Calculated properties

With DFT-PBEsol, we obtain for Co₂FeAl in No. 63 a N(E) within ~0.4 eV of EF of 0.463 states/eV per atom, a spin polarisation in the vicinity of the Fermi level of 0.41 %, a maximum atom-resolved spin moment of 2.772 μB and a ΔE relative to the Cmmm ordered structure (50% unlike pairs) of -12.87 meV per atom. Measurements on CoFe0.5Al0.5 (Pm-3m) find an ordered moment of 2.68 μB (film, 10 nm, for Fe, 300 K, XMCD sum rules). With DFT-PBE, we obtain for Li₄Sr in No. 194 (uniaxial [0001] strain of +1.2%) a N(E) within ~0.4 eV of EF of 0.640 states/eV per atom, an E_strain of 0.266 meV per atom and a uniaxial stress (+ tensile, − compressive) of 0.166 GPa.